DFT results

r2SCAN+U predicts that MoCrO3 [R-3] has a calculated band gap of 2.93 eV.
r2SCAN meta-GGA predicts that FeB-type PtY [Pnma] has a density of 10.69 g/cm³, an energy above competing phases of -95 meV/atom, a cohesive energy of 6.25 eV/atom and a states at Fermi level of 0.57 per eV per atom.
r2SCAN+U predicts that Tc4Cr2NaO5F13 [C2] has a bulk modulus of 50 GPa.
the RPA on two polymorphs gives strontium dicarbide-II [C2/c] a correction by the RPA to the energy above the start of 0.0 meV per atom and an energy above the start by the RPA of 0.0 meV per atom.
r2SCAN+rVV10 gives MoIrO5 [I4/mmm] a largest atomic moment of 0.58 μB, a magnetisation of 0.00 T, a size of the spin polarisation at Fermi level of 0.00 % and a lead of parallel spins over the best other order of -50 meV per magnetic atom.
derived from DFT (r2SCAN) predicts that SnPbRb2 [C2/c] (start: r²SCAN) has a band gap of the r2SCAN run from which G0W0 starts of 0.82 eV.
r2SCAN+rVV10 gives IrCu2O4 [P2/m] a density of 8.46 g/cm³, an energy above competing phases of 53 meV/atom, a cohesive energy of 4.72 eV/atom and a states at Fermi level of 0.22 per eV per atom.
Measurements on CuO (C2/c) find a formation enthalpy of -157 kJ/mol, or -0.814 eV/atom (298 K). r2SCAN meta-GGA gives copper(II) oxide [P4/mbm] an energy of formation of -0.71 eV per atom.
r2SCAN meta-GGA gives GeIrO3 [P2_1/c] a volume of 10.3 Å³ per atom.
r2SCAN+rVV10 predicts that AuCoCuSe3 [P2_1/m] has a calculated band gap of 0.00 eV.
r2SCAN meta-GGA predicts that FeBe2 [Fd-3m] has an energy of formation of -0.23 eV per atom.
r2SCAN meta-GGA gives Ni3Pd4Ag [P4/mmm] a volume of 13.7 Å³ per atom.
r2SCAN meta-GGA predicts that strontium hexafluorotitanate [R-3m] has a calculated band gap of 4.91 eV.
r2SCAN meta-GGA gives Mn6O6TeF6 [R-3] a volume of 11.8 Å³ per atom.
r2SCAN+U+rVV10 gives Ni14O13F2 [R-3m] a density of 6.59 g/cm³ and an energy above competing phases of 14 meV/atom.
r2SCAN meta-GGA predicts that FeLuC [P4_2/mmc] has a calculated band gap of 0.00 eV.
r2SCAN+rVV10 predicts that BiIn2BaSb [Pnma] has a volume of 34.0 Å³ per atom.
r2SCAN+U gives LaCo2AlO5 [Cc] a largest atomic moment of 2.59 μB, a magnetisation of 0.00 T and a lead of parallel spins over the best other order of -25.3 meV per magnetic atom.
r2SCAN+U predicts that Hf2CoO5 [Cmc2_1] has an energy of formation of -3.17 eV per atom.
Experiment gives BiMnO3 (C2/c) a saturation moment per atom of 0.72 μB (monoclinic distorted perovskite, ceramic, 5 K, magnetometry). r2SCAN+U gives monoclinic bismuth manganite [C2/c] a net moment of 0.80 μB per atom.
HSE06+D3 gives Bi2CoSnO6 [P21/c] a volume of 12.4 Å³ per atom.
r2SCAN+U gives Ti4Mn7O18 [P3] a volume of 10.9 Å³ per atom.
DFT (PBEsol) predicts that Al3CuFe2 [P4/mmm] has a shear modulus of 91 GPa and a Young's modulus of 231 GPa.
PBEsol+DMFT at 600 K with a fixed double counting gives Ru2CrMg3 [I-4m2] (double counting: fixed, bands: pbesol, kelvin: 600) a magnetic ions' share of the states at the poorer edge of the gap by DMFT, taken as 0 if there is no gap or a wide band sets it of 0.00 %.
r2SCAN meta-GGA gives TiFeBa3N4 [C2/m] a net moment of 0.00 μB per atom.
r2SCAN meta-GGA gives SrScCoRuAg [P-1] an energy of formation of -0.27 eV per atom.
r2SCAN meta-GGA gives BeZnS2 [R3m] a volume of 17.0 Å³ per atom.
r2SCAN meta-GGA predicts that Al2Co [P2_1/c] has an energy of formation of -0.30 eV per atom.
HSE06 hybrid DFT predicts that WVCsO6 [Ima2] has an energy of formation of -2.28 eV per atom.
r2SCAN+rVV10 gives GeV2Se5 [C2/m] an energy of formation of -0.69 eV per atom.
r2SCAN meta-GGA predicts that YRuO4 [P2/c] has a bulk modulus of 153 GPa.
r2SCAN meta-GGA gives AgCuAl2S4 [I-4] a volume of 19.7 Å³ per atom.